{"formula": "CaB₆", "sg": "Pm-3m", "case": "+2.4% biaxial strain in the (110) plane", "xc": "r2SCAN+rVV10", "V/N [A^3/atom]": 10.4, "experiment": "unstrained CaB6 (Pm-3m): volume 10.17 Å³/atom (diffraction)"}
{"formula": "spinel MgIn2O4", "sg": "Fd-3m", "xc": "PET-OMat-S (machine-learned potential)", "V/N [A^3/atom]": 13.3}
{"formula": "ordered HfGe₀.₅Si₀.₅O₄", "sg": "C2", "xc": "PBE", "V/N [A^3/atom]": 23.8}
{"formula": "ordered Hf₀.₂Ti₀.₈N", "sg": "R-3m", "xc": "PET-OMAD-S (machine-learned potential)", "V/N [A^3/atom]": 9.7}
{"formula": "1T-PtSe₂", "xc": "PBE+D3(BJ)", "V/N [A^3/atom]": 19.7, "experiment": "volume 20.18 Å³/atom (diffraction)"}
{"formula": "Si₃GeSn₂", "sg": "I-4m2", "case": "at 2 GPa", "xc": "PBE", "V/N [A^3/atom]": 25.1}
{"formula": "ordered Zr₀.₂₅Ti₀.₇₅O₂", "sg": "C222", "xc": "GFN1-xTB (tight binding)", "V/N [A^3/atom]": 10.8}
{"formula": "MgZn5O6", "sg": "P3m1", "case": "-3% uniaxial strain along [1-100]", "xc": "PBEsol", "V/N [A^3/atom]": 11.8}
{"formula": "La₃AgSiS₇", "sg": "P6₃", "case": "-0.75% uniaxial strain along [0001]", "xc": "PBEsol", "V/N [A^3/atom]": 22.0, "experiment": "unstrained La3AgSiS7 (P63): volume 22.67 Å³/atom (293 K, diffraction)"}
{"formula": "CuBiBr4", "sg": "R-3m", "xc": "PBE", "V/N [A^3/atom]": 29.9}
{"formula": "NiAs-type PtSn", "case": "-0.5% uniaxial strain along [0001]", "xc": "PBEsol", "V/N [A^3/atom]": 20.0, "experiment": "unstrained PtSn (P63/mmc): volume 19.91 Å³/atom (diffraction)"}
{"formula": "ordered PbZr₀.₅Ti₀.₅O₃", "sg": "P4mm", "xc": "PBE", "V/N [A^3/atom]": 14.3}
{"formula": "DyBi2O4F", "sg": "P4/mmm", "xc": "SevenNet-l3i5 (machine-learned potential)", "V/N [A^3/atom]": 16.0}
{"formula": "TiMoN", "sg": "P3m1", "xc": "SevenNet-l3i5 (machine-learned potential)", "V/N [A^3/atom]": 12.0}
{"formula": "NbSn₂S₃Se₃", "sg": "P3m1", "xc": "PBE+D3(BJ)", "V/N [A^3/atom]": 22.4}
{"formula": "WTi₃O₈", "sg": "Cm", "case": "-0.8% biaxial strain in the (001) plane", "xc": "LDA", "V/N [A^3/atom]": 10.9}
{"formula": "Ru3RhAl4", "sg": "Im-3m", "xc": "PBEsol", "V/N [A^3/atom]": 13.2}
{"formula": "hcp Ni", "xc": "revPBE", "V/N [A^3/atom]": 11.0, "experiment": "Ni (Fm-3m): volume 10.94 Å³/atom (diffraction)"}
{"formula": "AlB₂P₂N", "sg": "P3m1", "xc": "MACE-MPA-0 (machine-learned potential)", "remark": "doubtful: it relaxed to a cell whose proportions differ from the given one's by over 8%", "V/N [A^3/atom]": 11.0}
{"formula": "Ba₂LaNbO₆", "sg": "C2/m", "xc": "r²SCAN", "V/N [A^3/atom]": 16.2, "experiment": "volume 16.10 Å³/atom (diffraction)"}
{"formula": "CdZnS2", "sg": "P-4m2", "xc": "PBEsol", "V/N [A^3/atom]": 21.9}
{"formula": "wurtzite GaAs", "xc": "SevenNet-l3i5 (machine-learned potential)", "V/N [A^3/atom]": 23.8, "experiment": "GaAs (F-43m): volume 22.59 Å³/atom (diffraction)"}
{"formula": "Fe₆PtGe", "sg": "P4/mmm", "case": "-0.8% uniaxial strain along [001]", "xc": "PBE", "V/N [A^3/atom]": 12.5}
{"formula": "Sc₃YIn₂Al₃N₉", "sg": "P31m", "xc": "PBEsol", "V/N [A^3/atom]": 10.9}